Simulation summary

With r2SCAN+rVV10, we obtain for RTP (RbTiO(PO$_4$)) a lattice parameter a of 12.924 Å, a b-axis length of 6.498 Å and a c-axis length of 10.512 Å. Experiment gives RbTiO(PO4) (Pna21) a = 12.995, b = 6.518, c = 10.582 Å (diffraction, on the paper's own axes).
With SCAN, we obtain for CsYTe3O8 (space group R-3) a lattice parameter a of 7.326 Å and a c-axis length of 29.064 Å. Experimentally, it has a = 7.377, c = 28.933 Å (298 K, diffraction).
Calculations on As3 Rh1 (space group Im-3) with r2SCANh yield a lattice parameter a of 8.467 Å. Experiment gives it a = 8.443 Å (skutterudite, 298 K).
With rVV10, we obtain for Ni2ZrSn (space group Fm-3m) a lattice parameter a of 6.351 Å. When Ni2ZrSn (Fm-3m) is measured, a = 6.27 Å (MnCu2Al type (Heusler), X-ray powder diffraction).
Calculations on Cl3 Ga1 (space group C2/m) with HSEsol yield a lattice parameter a of 12.592 Å, a b-axis length of 6.976 Å, a c-axis length of 7.320 Å and a lattice angle β of 127.71 °.
Calculations on cubic Lu$_2$O$_3$ with rVV10 yield a lattice parameter a of 10.492 Å. Measurements on it find a = 10.37 Å (cubic).
With HSEsol, we obtain for H9 K2 Re1 (space group P-62m) a lattice parameter a of 9.430 Å and a c-axis length of 5.488 Å. As measured, H9 K2 Re1 (P-62m) has a = 9.585, c = 5.532 Å (powder, synchrotron X-ray diffraction).
With DFT-PBEsol, we obtain for alpha-SnS (space group Pnma) a lattice parameter a of 11.074 Å, a b-axis length of 3.980 Å and a c-axis length of 4.250 Å. In experiments on SnS (Pnma), a = 11.2, b = 3.987, c = 4.334 Å (diffraction, on the paper's own axes).
With DFT-r2SCAN, we obtain for Ag2 Y1 (space group I4/mmm) a lattice parameter a of 3.716 Å and a c-axis length of 9.228 Å. As measured, it has a = 3.701, c = 9.201 Å (MoSi2 type).
With r2SCAN+D4, we obtain for YGa (space group Cmcm) a lattice parameter a of 4.305 Å, a b-axis length of 10.837 Å and a c-axis length of 4.058 Å. As measured, it has a = 4.302, b = 10.86, c = 4.073 Å (diffraction, on the paper's own axes).
Calculations on Pd(IO3)2 (space group Pbca) with DFT-PBEsol yield a lattice parameter a of 5.691 Å, a b-axis length of 6.002 Å and a c-axis length of 15.159 Å. As measured, Pd(IO3)2 (Pbca) has a = 5.839, b = 6.037, c = 15.071 Å (293 K, diffraction, on the paper's own axes).
Calculations on AlI3 (space group P21/c) with vdW-DF-cx yield a lattice parameter a of 9.542 Å, a b-axis length of 6.001 Å, a c-axis length of 11.837 Å and a lattice angle β of 107.91 °.
Calculations on Ba1 Ga2 Ge2 O8 (space group P2$_1$/c) with DFT-PBEsol yield a lattice parameter a of 8.745 Å, a b-axis length of 9.942 Å, a c-axis length of 9.387 Å and a lattice angle β of 90.38 °.
With BLYP, we obtain for Cr2 Ni1 O4 (space group Fd-3m) a lattice parameter a of 8.430 Å. Experimentally, it has a = 8.316 Å (spinel).
Calculations on calcite-type FeBO$_3$ (space group R-3c) with RPBE yield a lattice parameter a of 4.699 Å and a c-axis length of 14.899 Å. Experiment gives it a = 4.628, c = 14.488 Å (calcite type, 298 K, X-ray powder diffraction).
Calculations on rock-salt PrAs with DFT-PBEsol yield a lattice parameter a of 6.005 Å. In the lab, it shows a = 6.01 Å (NaCl type, 298 K).